Computed values

With r2SCAN, we obtain for SrCaMgS3 (strontium calcium magnesium sulfide) (space group C2/c) (remark: doubtful) an electron effective mass of 0.44 electron masses. With HSE06, we obtain for the Ag-Sn compound AgSn3 (space group R-3m) (remark: without LO-TO splitting) a highest zone-center phonon of 129 cm⁻¹. Calculations on NbNS (space group Immm) with PET-MAD-S 1.6 (machine-learned potential) yield a formation energy of -0.85 eV per atom. With LDA, we obtain for NaSrTeI (space group R3m) an electron effective mass of 0.23 electron masses. Calculations on WHfMoO6 (tungsten hafnium molybdenum oxide) (space group P312) with PBEsol+SOC (remark: doubtful) yield a magnetic moment of 0.01 μB per atom. Calculations on Ti4ZnC2P (space group P-6m2) with r2SCAN yield a density of 4.912 g/cm³, a mean distance to the nearest neighbour of 2.269 Å, a lattice constant a of 3.119 Å, a lattice constant c of 12.51 Å and a mean distance from the Ti site to its 3 nearest neighbours of 2.141 Å. Calculations on B1 MgO (uniaxially strained by +2% along [001]) with optPBE-vdW yield an energy relative to the unstrained cell of 2.538 meV/atom and a uniaxial stress, positive in tension of 4.296 GPa. Calculations on Ti2MoPd3Ge3 (titanium molybdenum palladium germanide) (space group Amm2) with PET-OMAD-S (machine-learned potential) yield a lowest optical phonon at the zone centre (negative if imaginary) of 93.09 cm⁻¹. With HISS, we obtain for the Zr-Co compound Zr2Co (space group I4/mcm) a calculated band gap of 0.00 eV. When Zr2Co (I4/mcm) is measured, the band gap is 0 eV (a metal, no gap). Calculations on LiSc2NbO6 (lithium scandium niobium oxide) (space group R3) with PBEsol yield a shear modulus (Hill average) of 62.28 GPa, a Young's modulus (Hill average) of 157.5 GPa, an elastic constant C11 of 236.6 GPa, an elastic constant C12 of 104.9 GPa and an elastic constant C13 of 49.60 GPa. Calculations on KIF2 (space group P63/mmc) (+3% biaxial strain in the (10-10) plane) with r2SCAN (remark: without LO-TO splitting) yield a highest zone-center phonon of 460 cm⁻¹. With r2SCAN, we obtain for GaAlBiSb (space group Cc) (+4.5% shear strain between [001] and [010]) a lowest optical phonon at the zone centre (negative if imaginary) of 48.07 cm⁻¹.